Q: What does HSE12 give for tetragonal AlGa2MgSr (I-4m2, No. 119)?
A: The theoretical band gap is 0.00 eV.

Task: estimate the DD-r2SCANH result for trigonal AlInP2 (P3m1, No. 156) (P = 4 GPa).
Answer: theoretical band gap 2.27 eV
Experimentally, In0.5Al0.5P (zincblende random alloy, F-43m) has a smallest direct gap of 2.6 eV (film, low-temperature optical absorption).

Q: What does optB88-vdW give for monoclinic HfS4Se2Sn2 (Cm, No. 8) ((001) in-plane biaxial strain of +1.2%)?
A: The theoretical band gap is 0.40 eV.

Task: estimate the hybrid DFT (HSE06) result for Au3Ga (Pm-3m).
Answer: theoretical band gap 0.00 eV

Q: What does CAM-B3LYP give for tetragonal As5Ga7Sb2 (I-4m2, No. 119) (constrained to the Al7As5Sb2 lattice) (remark: doubtful: the k-mesh, or the interpolation on it, may be too coarse)?
A: The theoretical band gap is 4.54 eV.

Task: estimate the DD-PBE0 result for Mg2AuAlTe4 (I-42m).
Answer: theoretical band gap 2.01 eV

Task: estimate the TASK result for rhombohedral GePt2SnZr2 (R3m, No. 160).
Answer: theoretical band gap 1.32 eV

Task: estimate the RS-DDH result for rhombohedral ClF6K (R-3, No. 148).
Answer: theoretical band gap 6.31 eV

Q: What does DFT (r2SCAN) give for CsNiH (Cmcm) (on the lattice of FrNiH)?
A: The theoretical band gap is 0.00 eV.

Task: estimate the DFT (r2SCAN) result for wurtzite-kesterite Cu2S4SiZn ((100) in-plane biaxial strain of +1.2%).
Answer: theoretical band gap 2.07 eV
In the lab, unstrained Cu2S4SiZn (wurtz-stannite, Pmn21) shows a band gap of 2.97 eV (300 K, indirect).

Q: What does hybrid DFT (HSE06) give for monoclinic CaPb2S3SrTe (Pm, No. 6) (constrained to the SrCaSn2TeS3 lattice)?
A: The theoretical band gap is 2.24 eV.

Task: estimate the hybrid DFT (HSE06) result for trigonal As2Sr3 (P-3m1, No. 164).
Answer: theoretical band gap 1.14 eV

Q: What does DFT (r2SCAN) give for orthorhombic Ag3CaGa2 (Cmmm, No. 65) ((001) in-plane biaxial strain of +1%)?
A: The theoretical band gap is 0.00 eV.

Q: What does optB88-vdW give for tetragonal BaNiP2V (I-4m2, No. 119) ((110) in-plane biaxial strain of -0.8%)?
A: The theoretical band gap is 0.00 eV.

Task: estimate the DFT (LDA) result for tetragonal Al2AsInP2 (I-4m2, No. 119).
Answer: theoretical band gap 1.45 eV

Task: estimate the HSE12 result for hexagonal TeZn (P6_422, No. 181).
Answer: theoretical band gap 1.60 eV
As measured, TeZn (zincblende, F-43m) has a band gap of 2.3 eV.

Task: estimate the DFT (r2SCAN) result for Ba2ZnAl (P4/mmm).
Answer: theoretical band gap 0.00 eV

Task: estimate the hybrid DFT (HSE06) result for monoclinic MoSTe (C2/m, No. 12) (constrained to the HfSTe lattice).
Answer: theoretical band gap 0.00 eV

Task: estimate the MS2 result for InGa7Se6S2 (P3m1).
Answer: theoretical band gap 1.34 eV

Task: estimate the HISS result for tetragonal N3Nb2Zr (P4/nmm, No. 129).
Answer: theoretical band gap 0.00 eV

Task: estimate the r2SCAN+SOC result for TiAuCuZn (F-43m).
Answer: theoretical band gap 0.00 eV

Q: What does hybrid DFT (HSE06) give for tetragonal IrMgZn2 (P4/mmm, No. 123)?
A: The theoretical band gap is 0.00 eV.

Task: estimate the hybrid DFT (HSE06) result for tetragonal HgPtTi (P4/nmm, No. 129) (applied [100]–[001] shear of +2.4%).
Answer: theoretical band gap 0.00 eV

Task: estimate the vdW-DF2 result for AuPS2 (Pm) (+1% biaxial strain in the (100) plane).
Answer: theoretical band gap 0.45 eV

Task: estimate the DD-RSH-CAM+SOC result for LaYPd2O5 (Pm).
Answer: theoretical band gap 3.92 eV

Task: estimate the B3LYP result for orthorhombic Al6As5Sb (C222, No. 21) (P = 1 GPa).
Answer: theoretical band gap 2.38 eV

Task: estimate the DFT (r2SCAN) result for trigonal GeSi5 (P3m1, No. 156).
Answer: theoretical band gap 0.74 eV

Q: What does WC give for AlBN2 (P-4m2)?
A: The theoretical band gap is 2.97 eV.

Q: What does hybrid DFT (HSE06) give for monoclinic AgGaO8Te2 (C2/m, No. 12) (constrained to the AgInTe2O8 lattice)?
A: The theoretical band gap is 2.08 eV.

Task: estimate the GW (G0W0 from r2SCAN) result for tetragonal CuInO3SeSr2 (P4/nmm, No. 129) (constrained to the Sr2CuInO3S lattice).
Answer: theoretical band gap 1.74 eV
In experiments on unstrained CuInO3SeSr2 (P4/nmm), the band gap is 1.88 eV (powder, diffuse reflectance).

Q: What does hybrid DFT (HSE06) give for cubic Al2CuLa (F-43m, No. 216)?
A: The theoretical band gap is 0.00 eV.

Q: What does HSEsol give for ZrSe2 (R-3m) (+0.75% biaxial strain in the (0001) plane)?
A: The theoretical band gap is 0.97 eV.
In experiments on unstrained ZrSe2 (C6 (CdI2 type), P-3m1), the optical gap is 1.2 eV (298 K).